Calculated properties

Compound; Space group; System; Method; Remark; Result; experiment
PbSi4C7; #174; -; DFT (LDA); doubtful: the gap is so narrow that the bands may be crossed or inverted; calculated minimum direct energy gap 0.140 eV; -
TaNbMo; P3m1; -; optB88-vdW; -; formation energy per atom -0.09 eV atom⁻¹; -
MnNi2Sb; P63/mmc; -; DFT-PBEsol; -; "density of states within about 0.2 eV of the Fermi energy 0.610 states/eV per atom; spin polarisation in the vicinity of the Fermi level -8.62 %; maximum atom-resolved spin moment 3.616 μB"; -
TaNb2VO10; Pm; at 3 GPa; DFT-r2SCAN; -; harmonic mean of the directional hole effective masses 2.170 m₀; -
MoAl2; #69; -; DFT-r2SCAN; -; "density of states within about 0.2 eV of the Fermi energy 0.528 states/eV per atom; average Fermi velocity 6.512 10⁵ m/s"; -
CsCl-type CsAu; Pm-3m; at 2 GPa; DFT-r2SCAN; -; mean atomic volume 35.2 Å3/atom; CsAu (Pm-3m) at ambient pressure: volume 38.71 Å³/atom (diffraction)
In3AsSb2; #156; -; revPBE; doubtful; density of states within about 0.2 eV of the Fermi energy 0.032 states/eV per atom; -
Li4Cu2Fe2O7; C2/c; -; DFT-r2SCAN; -; magnetization M 0.00 Bohr magnetons per atom; -
HfAl6SrO12; #5; ε_biax = +1.5% in the (001) plane, all other strains zero; DFT-PBE; -; electron effective mass 0.62 m₀; -
4H-germanium; #194; (0001) biaxial strain, ε = -2.4%; DFT-PBE; -; strain perpendicular to the (0001) plane 0.850 %; -
TiLuSeO6; #149; at a pressure of 12 GPa; DFT-PBE; -; mean atomic volume 11.0 Å3/atom; -
LiNbO3-type FeTiO3; -; -; DFT-PBEsol; doubtful; "spin polarisation in the vicinity of the Fermi level -99.98 %; maximum atom-resolved spin moment 3.595 μB"; FeTiO3 (ilmenite, R-3): ordered moment 4 μB (for Fe)
AlGaAu2O4; #164; -; DFT-r2SCAN; doubtful: it includes the strain energy of another functional's geometry; formation energy per atom -1.73 eV atom⁻¹; -
Bi4Ga4CdCu; #21; at a pressure of 4.5 GPa; DFT-PBEsol; -; mean atomic volume 22.8 Å3/atom; -
Fe3Mn6GeSi2; P-3m1; -1.5% biaxial strain in the (0001) plane; WC; -; "density of states within about 0.4 eV of the Fermi energy 0.911 states/eV per atom; spin polarisation in the vicinity of the Fermi level 17.59 %; maximum atom-resolved spin moment 2.051 μB"; -
NaLaFeTaO6; F-43m; at 6 GPa; DFT-PBEsol; -; calculated band gap 0.00 eV; -